Simulation summary

Ba3SiSe5 [No. 140] by M06-2X -> calculated lowest direct band-gap energy E_dir 4.614 eV; vs expt.: Ba3SiSe5 (orthorhombic, Pnma): band gap 2.58 eV
ordered Sn0.5Si1.5GeN4 [No. 6] by HSEsol+SOC -> electron effective mass m* 0.37 m_e
BaZn2GaSn [No. 107] by r2SCAN+SOC -> E_form -0.43 eV/atom
Pb2CdS3 [Immm] by HSE06 -> calculated bandgap energy 1.20 eV
LuInSb2O8 [No. 8] by HSE06 -> calculated bandgap energy 3.37 eV
Cu2CdGeSSe3 [No. 8], at 2 GPa by HSE06 -> atomic volume 21.9 Å³ per atom
CdSiPSb [No. 24] by r2SCAN -> electron effective mass m* 0.13 m_e
CaFeOTe [No. 11] by PET-OMat-S+D3(BJ) (machine-learned potential) -> bulk elastic modulus 56 GPa
B20 NiSi, -3% biaxial strain in the (001) plane, other dimensions held by HSE06 -> DOS near E_F (about ±0.2 eV) 0.195 states/eV per atom, E_strained − E_unstrained 27.63 meV atom⁻¹, average in-plane stress (tensile positive) -14.31 GPa
Ti6Ga2As [No. 189] by LDA (remark: doubtful: it includes the strain energy of another functional's geometry) -> E_form -0.59 eV/atom
CaRh2AlSi [I4mm], at 5 GPa by PBEsol -> calculated bandgap energy 0.00 eV
NiZnGa [No. 47] by SevenNet-0 (machine-learned potential) -> bulk elastic modulus 111 GPa
AlZr6Sn [P-6m2] by PBEsol -> lowest zone-center optical phonon frequency (negative if imaginary) 70.99 cm-1, phonon-limited basal-plane resistivity at 300 K 119.3 μΩ·cm, phonon-limited resistivity along the c axis at 300 K 41.22 μΩ·cm, total EPC strength λ 0.446, electron mean free path (EMFP) at 300 K 3.624 nm
T′-La2CuO4, -2.25% biaxial strain in the (100) plane, other dimensions held by CHGNet 0.3.0 (machine-learned potential) (remark: without LO-TO splitting) -> highest phonon wavenumber at q = 0 (without LO–TO splitting) 469 cm-1; vs expt.: unstrained La2CuO4 (Cmce): highest zone-centre phonon 684 cm⁻¹ (10 K, infrared reflectance with Kramers-Kronig analysis)
NaAlSbH [No. 186] by LDA -> electron effective mass m* 0.27 m_e
Hf4Pt3NiGe4 [No. 160] by r2SCAN (remark: without LO-TO splitting) -> highest phonon wavenumber at q = 0 (without LO–TO splitting) 259 cm-1